First-principles data

At the DFT (PBEsol) level, a neutral platinum-site vacancy (V_Pt) in MoPtNi₄ (No. 216) (24-atom supercell) shows a DOS near E_F (about ±0.4 eV) of 1.030 states/eV per atom.
At the hybrid DFT (HSE06) level, the (100) surface of Y2Sc3GaN6 (C2/m) (6.9 Å film) shows an IP of 3.42 eV.
Experiment gives PdSe2 (Pbca) a = 5.72, b = 5.8, c = 7.67 Å (diffraction, on the paper's own axes). According to DFT (r2SCAN), orthorhombic PdSe₂ (No. 61) has a lattice parameter along the a axis of 6.235 Å, a unit-cell edge length b of 6.237 Å and a cell length c of 6.236 Å.
According to DFT (r2SCAN), L12 TaCo3 (Pm-3m) has a DOS near E_F (about ±0.4 eV) of 0.830 states/eV per atom.
At the hybrid DFT (HSE06) level, neutral interstitial tellurium (Teᵢ) in CdZnSeTe (No. 24) (32-atom cell, μ_i = μ_i(pure element)) shows an energy of formation of 2.02 eV.
At the DFT (LDA) level, HfTiTe₄ (No. 164) shows a DOS near E_F (about ±0.4 eV) of 0.451 states/eV per atom.
According to LAK, a substitutional indium impurity at the hafnium site (In_Hf) in HfSnO₄ (No. 119) (site fraction 1/5) has a calculated maximum gap around the Fermi energy of 3.658 eV and a calculated HOMO-LUMO gap of 0.000 eV.
According to DSH, a neutral sulfur-site vacancy (V_S) in ZrSSe (No. 10) (24-atom supercell) (remark: doubtful) has a net magnetic moment of the simulation cell (spin only) of 0.500 μ_B and a largest atomic spin magnetic moment of 0.101 μ_B.
According to optB88-vdW, a substitutional platinum impurity at the gallium site (Pt_Ga) in rocksalt GaTe (site fraction 1/27) (remark: doubtful) has a DOS near E_F (about ±0.4 eV) of 0.410 states/eV per atom.
According to HSEsol, TiCu₈(110) (No. 139) (thickness t = 10.9 Å) has a DOS near E_F (about ±0.2 eV) of 0.506 states/eV per atom.
At the DFT (r2SCAN) level, Li2BrI (I-42d) shows an E_form of -1.67 eV atom⁻¹.
According to hybrid DFT (HSE06), a substitutional hafnium impurity at the niobium site (Hf_Nb) in Ba₃FeNb₂O₉ (No. 164) (site fraction 1/6) (remark: doubtful: it includes the strain energy of another functional's geometry) has a substitution energy of -1.41 eV.